{"formula": "U2Ir2In", "sg": "P4/mbm", "experimental value": "a = 7.596 Å (X-ray diffraction)", "xc": "PBEsol", "density [g/cm³]": 16.23, "mean distance to the nearest neighbour [Å]": 2.779, "lattice constant a [Å]": 7.598, "lattice constant c [Å]": 3.458, "mean distance from the Ir site to its 9 nearest neighbours [Å]": 2.871}